Calculations on IrRhPt10 [I4/mmm] (at 4.5 GPa) with DFT (PBEsol) (remark: without LO-TO splitting) yield an ω_max(Γ) of 218 cm⁻¹. In experiments on Si0.5Ge0.5 (diamond-type random alloy, Fd-3m), the highest zone-centre phonon is 490 cm⁻¹ (film, 300 K, Raman scattering). Calculations on ordered Si0.5Ge0.5 [R-3m] with GFN1-xTB (tight binding) (remark: without LO-TO splitting) yield an ω_max(Γ) of 433 cm⁻¹. Calculations on MnPt5 [Cmmm] (-2% biaxial strain in the (010) plane) with PET-OMat-S (machine-learned potential) (remark: without LO-TO splitting) yield an ω_max(Γ) of 208 cm⁻¹. With DFT-LDA, we obtain for PdTe2 [P-3m1] (remark: without LO-TO splitting) an ω_max(Γ) of 189 cm⁻¹. Calculations on Zn2PbTe3 [Imm2] with DFT (PBEsol) (remark: without LO-TO splitting) yield an ω_max(Γ) of 180 cm⁻¹. Calculations on CuAgHgSnS4 [I-4] with r2SCAN meta-GGA (remark: without LO-TO splitting) yield an ω_max(Γ) of 334 cm⁻¹. With PET-MAD-S 1.6 (machine-learned potential), we obtain for MoTiGeC3 [P3m1] (-1.6% biaxial strain in the (0001) plane) (remark: without LO-TO splitting) an ω_max(Γ) of 757 cm⁻¹. Calculations on AgCu2AsTe4 [I-42m] with PET-OMat-S (machine-learned potential) (remark: without LO-TO splitting) yield an ω_max(Γ) of 181 cm⁻¹. Calculations on Mg2BN2Br [C2/c] with DFT (PBEsol) (remark: without LO-TO splitting) yield an ω_max(Γ) of 1733 cm⁻¹. With r2SCAN meta-GGA, we obtain for TaIrCuAl [F-43m] (remark: without LO-TO splitting) an ω_max(Γ) of 285 cm⁻¹. Measurements on H4NF (P63mc) find a highest zone-centre phonon of 2876 cm⁻¹ (powder, Raman spectroscopy). Calculations on CsCl-type H4NF with DFT (PBEsol) (remark: without LO-TO splitting) yield an ω_max(Γ) of 2998 cm⁻¹. Calculations on Al2GeTe [I-42d] (+0.75% shear strain between [100] and [001]) with r2SCAN meta-GGA (remark: without LO-TO splitting) yield an ω_max(Γ) of 387 cm⁻¹. Calculations on ordered Ga0.4Al0.6P [I-4m2] with DFT (PBEsol) (remark: without LO-TO splitting) yield an ω_max(Γ) of 467 cm⁻¹. Calculations on Ta5Sc [P-62m] with r2SCAN meta-GGA (remark: without LO-TO splitting) yield an ω_max(Γ) of 212 cm⁻¹. Calculations on VTaCSe2 [P3m1] (+1.5% biaxial strain in the (11-20) plane, other dimensions held) with rVV10 (remark: without LO-TO splitting) yield an ω_max(Γ) of 551 cm⁻¹. Calculations on OsRbCsO2F4 [Cm] (+1.5% biaxial strain in the (001) plane) with r2SCAN meta-GGA (remark: without LO-TO splitting) yield an ω_max(Γ) of 950 cm⁻¹. Calculations on cubic Cs2NaAlF6 [Fm-3m] (-1% biaxial strain in the (001) plane) with PET-OMat-S (machine-learned potential) (remark: without LO-TO splitting) yield an ω_max(Γ) of 500 cm⁻¹. With r2SCAN meta-GGA, we obtain for Pb3BaO4 [I4mm] (+1.5% uniaxial strain along [100], other dimensions held) (remark: without LO-TO splitting) an ω_max(Γ) of 463 cm⁻¹. With DFT (PBEsol), we obtain for CaGeO3 perovskite [Pnma] (+1% uniaxial strain along [001]) (remark: without LO-TO splitting) an ω_max(Γ) of 747 cm⁻¹. Calculations on TlIO3 [R3m] with PET-OMAD-S (machine-learned potential) (remark: without LO-TO splitting) yield an ω_max(Γ) of 639 cm⁻¹. When YVO4 (I41/amd) is measured, the highest zone-centre phonon is 891.1 cm⁻¹ (Raman). With HISS+SOC, we obtain for YVO4 [I41/amd] (remark: without LO-TO splitting) an ω_max(Γ) of 970 cm⁻¹. With DFT (PBEsol), we obtain for RhMo2Nb3 [P4/mmm] (remark: without LO-TO splitting) an ω_max(Γ) of 256 cm⁻¹. With HSE06 hybrid DFT, we obtain for Ga2Ag2LaSr [P-3m1] (+1.2% uniaxial strain along [11-20]) (remark: without LO-TO splitting) an ω_max(Γ) of 154 cm⁻¹. With DFT (PBEsol), we obtain for TiSi3C4 [P-4m2] (remark: without LO-TO splitting) an ω_max(Γ) of 852 cm⁻¹. With MACE-MPA-0 (machine-learned potential), we obtain for RuZn3 [P63/mmc] (remark: without LO-TO splitting) an ω_max(Γ) of 206 cm⁻¹. When unstrained InCuS2 (I-42d) is measured, the highest zone-centre phonon is 328 cm⁻¹ (infrared spectroscopy). Calculations on CuAu-ordered InCuS2 (+2% biaxial strain in the (100) plane) with BEEF-vdW (remark: without LO-TO splitting) yield an ω_max(Γ) of 271 cm⁻¹. With DFT (PBEsol), we obtain for MgCuAl [Imma] (remark: without LO-TO splitting) an ω_max(Γ) of 438 cm⁻¹. With r2SCAN meta-GGA, we obtain for SnCd2Mg [P4/mmm] (remark: without LO-TO splitting) an ω_max(Γ) of 179 cm⁻¹. With BEEF-vdW, we obtain for ZnPtHfMg [F-43m] (remark: without LO-TO splitting) an ω_max(Γ) of 254 cm⁻¹. With DFT (PBEsol), we obtain for Na2SiS3 [Cmc21] (remark: without LO-TO splitting) an ω_max(Γ) of 570 cm⁻¹. Calculations on CdCu2Zr [Fm-3m] with DFT (PBEsol) (remark: without LO-TO splitting) yield an ω_max(Γ) of 204 cm⁻¹. Calculations on SnPb2BeTe4 [P2/m] with DFT (PBEsol) (remark: without LO-TO splitting) yield an ω_max(Γ) of 158 cm⁻¹.